Task: estimate the r2SCAN+U result for tetragonal LiVO2 (I41/amd).
Answer: V/N 8.9 Å³/atom

Task: estimate the r2SCAN+rVV10 result for K2SnTe3 (Cmc21).
Answer: V/N 40.5 Å³/atom
In the lab, K2SnTe3 (Cmce) shows a volume of 36.01 Å³/atom (170 K, diffraction).

Q: What does r2SCAN give for tetragonal Sr2CoScPO3 (P4/nmm)?
A: The V/N is 15.4 Å³/atom.

Task: estimate the PBE result for tetragonal CaYb2Ga2H2 (I4/mmm).
Answer: V/N 18.8 Å³/atom

Task: estimate the r2SCAN+rVV10 result for GeTe2 (I-42d).
Answer: V/N 33.8 Å³/atom

Task: estimate the r2SCAN result for tetragonal RbBrF4 (I4/mcm).
Answer: V/N 19.6 Å³/atom

Q: What does r2SCAN give for CaYCuAs2 (R3m)?
A: The V/N is 21.9 Å³/atom.

Q: What does r2SCAN+rVV10 give for CsTh2S6 (Imm2)?
A: The V/N is 27.1 Å³/atom.